Within HSE06, As₂Ta in C2/m (under uniaxial strain of -1.5% in the [010] direction) is found to have a calculated band gap of 0.00 eV.

O₂S in Aea2 was studied in HSE06+D3, where its onset of strong absorption (10 per μm) equals 5.351 eV, its reflectance at 589 nm equals 4.793 %, its refractive index at 589 nm equals 1.561, its extinction coefficient at 589 nm equals 0.000, its refractive index at 193 nm equals 2.198 and its extinction coefficient at 193 nm equals 0.263. As measured, O2S (Aea2) has a refractive index of 1.48 (film, at 670 nm, 85 K, two-angle laser interferometry).

Within SevenNet-0 (machine-learned potential), CSe2 in Pa-3 (remark: doubtful: it includes the strain energy of another functional's geometry) is found to have an energy relative to the P42/mnm structure of -3.93 meV/atom.

Within HSE06, La₂LiO₆Ru in P2₁/c (+2.4% (001) biaxial strain) is found to have a net moment of 0.30 μB/atom.

BaVO3 in Pm-3m was studied in r2SCAN, where its volume equals 12.2 Å³/atom.

Ag₂CaS₄Si in Pmn2₁ was studied in PBEsol, where its energy of formation equals -0.82 eV/atom.

Within SG4, Pb₆S₈Si in F4̄3m is found to have a mean electron mass of 0.44 m_e.

Cu₄ScYZr₆ in I4mm was studied in r2SCAN, where its density of states within about 0.4 eV of the Fermi level equals 0.881 states/eV per atom.

Within rev-vdW-DF2, Hf₂PtSe₁₀Zr₂ in P3m1 (under uniaxial strain of +0.75% in the [112̄0] direction) is found to have a volume of 24.4 Å³/atom.

NiW₇ in I4/mmm was studied in MACE-MPA-0 (machine-learned potential), where its shear modulus (Hill average) equals 93.26 GPa, its Young's modulus (Hill average) equals 253.0 GPa, its elastic constant C11 equals 436.2 GPa, its elastic constant C12 equals 210.1 GPa, its elastic constant C13 equals 240.5 GPa and its elastic constant C33 equals 390.3 GPa.

Within MS2, PbHfSe3 in Pm-3m is found to have a calculated smallest direct gap of 0.434 eV.

Within PBEsol, Ba₂OTe in P4/nmm is found to have an elastic constant C33 of 75.68 GPa, an elastic constant C44 of 10.37 GPa, a Poisson's ratio (Hill average) of 0.314, a longitudinal speed of sound in a polycrystal of 3.316 km/s, a transverse speed of sound in a polycrystal of 1.728 km/s and an elastic Debye temperature of 183.4 K. Measurements on Ba2OTe (P4/nmm) find a Debye temperature of 158 K (calorimetric, T^3 term of heat capacity).

Within r2SCAN, BiCsSSe in R3m (+1.6% (0001) biaxial strain) is found to have a volume of 33.1 Å³/atom.

CGaNbZr in P3m1 (P3m1 configuration, 33% heteroatomic pairs) was studied in PET-OMat-S (machine-learned potential), where its volume equals 15.8 Å³/atom.

FeGaMnV in P4₂22 was studied in PBEsol, where its energy relative to the F-43m order equals -11.81 meV/atom, its Poisson's ratio (Hill average) equals 0.282, its longitudinal speed of sound in a polycrystal equals 6.847 km/s, its transverse speed of sound in a polycrystal equals 3.773 km/s and its elastic Debye temperature equals 554.9 K.

MnPbSr in P4/nmm was studied in PBEsol (remark: not the ground state; without LO-TO splitting), where its top optical phonon equals 170 cm-1.